DFT results

half-Heusler YPdBi (space group F-43m) by DFT (PBE) -> lattice parameter a 6.724 Å, density 8.832 g cm⁻³, nearest-neighbor distance averaged over all atoms 2.912 Å [measured: a = 6.64 Å]
magnesium bromide, atomically thin sheet by DFT (PBEsol) -> lattice parameter a 3.815 Å, nearest-neighbor distance averaged over all atoms 2.668 Å, thickness between the outermost atoms 3.011 Å
Na2NiV2F14 (space group C2/m) by PBE+U -> lattice parameter a 8.788 Å, b lattice parameter 6.550 Å, lattice constant c 9.098 Å, lattice angle β of the conventional cell 93.70 degrees
CdMnSe2 (space group No. 8), +0.75% uniaxial strain along [001] by DFT (PBEsol) -> lattice parameter a 7.185 Å, b lattice parameter 4.195 Å, lattice constant c 7.294 Å, density 5.220 g cm⁻³, nearest-neighbor distance averaged over all atoms 2.520 Å, minimum first-shell distance around Cd 2.615 Å
ordered In0.5Ga0.5N (space group No. 156), at 4 GPa by DFT (PBE) -> lattice parameter a 3.360 Å, lattice constant c 5.511 Å, density 6.549 g cm⁻³, nearest-neighbor distance averaged over all atoms 1.999 Å, minimum first-shell distance around In 2.105 Å, distance from In to its farthest first-shell neighbor 2.172 Å
Fe2VSi2 (space group Pbcm) by DFT (PBE) -> lattice parameter a 7.095 Å, b lattice parameter 7.011 Å, lattice constant c 4.793 Å
LuScTa2O8 (space group No. 8), -3% uniaxial strain along [100] by DFT (r2SCAN) -> lattice parameter a 12.75 Å, b lattice parameter 3.968 Å, lattice constant c 6.985 Å, density 6.950 g cm⁻³, nearest-neighbor distance averaged over all atoms 1.947 Å, minimum first-shell distance around Lu 2.093 Å
Hf3Zr3Al6C10 (space group No. 156), +3% biaxial strain in the (11-20) plane by DFT (r2SCAN) -> lattice parameter a 3.396 Å, lattice constant c 28.31 Å, density 6.550 g cm⁻³, nearest-neighbor distance averaged over all atoms 2.154 Å, minimum first-shell distance around Zr 2.315 Å, distance from Zr to its farthest first-shell neighbor 2.603 Å
FeGaAl2 (space group No. 136) by DFT (PBE) -> lattice parameter a 6.242 Å, lattice constant c 6.473 Å
Mn2SbPb (space group No. 187) by DFT (PBE) -> lattice parameter a 4.136 Å, lattice constant c 5.751 Å, density 8.554 g cm⁻³, nearest-neighbor distance averaged over all atoms 2.778 Å, minimum first-shell distance around Pb 2.807 Å, distance from Pb to its farthest first-shell neighbor 2.807 Å
CrMnSb2O6 (space group No. 146) by PBE+U -> lattice parameter a 5.656 Å, lattice constant c 14.31 Å
SiSn (space group I-4m2), at 3 GPa by DFT (PBEsol) -> lattice parameter a 5.241 Å, lattice constant c 2.945 Å, density 6.025 g cm⁻³, nearest-neighbor distance averaged over all atoms 2.722 Å, minimum first-shell distance around Sn 2.722 Å, distance from Sn to its farthest first-shell neighbor 2.945 Å
Hf4ZrC5 (space group R-3m) by DFT (PBE) -> lattice parameter a 3.295 Å, lattice constant c 40.35 Å, density 11.36 g cm⁻³, nearest-neighbor distance averaged over all atoms 2.327 Å, minimum first-shell distance around C 2.323 Å, distance from C to its farthest first-shell neighbor 2.346 Å
δ-hafnium nitride by DFT (PBEsol) -> lattice parameter a 4.507 Å, density 13.97 g cm⁻³, nearest-neighbor distance averaged over all atoms 2.253 Å [measured: a = 4.52 Å (fcc), density 13.8 g/cm³ (cubic, 298 K)]
K3NaTe2O6 (space group P-3), -2.4% biaxial strain in the (0001) plane by DFT (PBEsol) -> lattice parameter a 5.951 Å, lattice constant c 6.764 Å, density 3.935 g cm⁻³, nearest-neighbor distance averaged over all atoms 2.119 Å, minimum first-shell distance around Te 1.867 Å, distance from Te to its farthest first-shell neighbor 1.867 Å
HfZrCrN3 (space group No. 44) by DFT (PBEsol) (remark: doubtful) -> lattice parameter a 3.036 Å, b lattice parameter 3.536 Å, lattice constant c 11.90 Å, density 9.452 g cm⁻³, nearest-neighbor distance averaged over all atoms 1.981 Å